We ran BEEF-vdW on Mg2Pb in Fm-3m and found that its average volume per atom is 28.5 Å³/atom. In the lab, it shows a volume of 26.62 Å³/atom (diffraction). When monoclinic GaTe is calculated with OFR2, the average volume per atom is 30.2 Å³/atom. Experimentally, it has a volume of 29.94 Å³/atom (diffraction). When melilite-type Ca2MgSi2O7 is calculated with r2SCAN0, the average volume per atom is 12.6 Å³/atom. When Ca2MgSi2O7 (P-421m) is measured, the volume is 12.81 Å³/atom (297 K, diffraction). We ran revPBE on magnetite (Fe3O4) in Fd-3m and found that its average volume per atom is 10.8 Å³/atom. As measured, it has a volume of 10.54 Å³/atom (12 K, diffraction).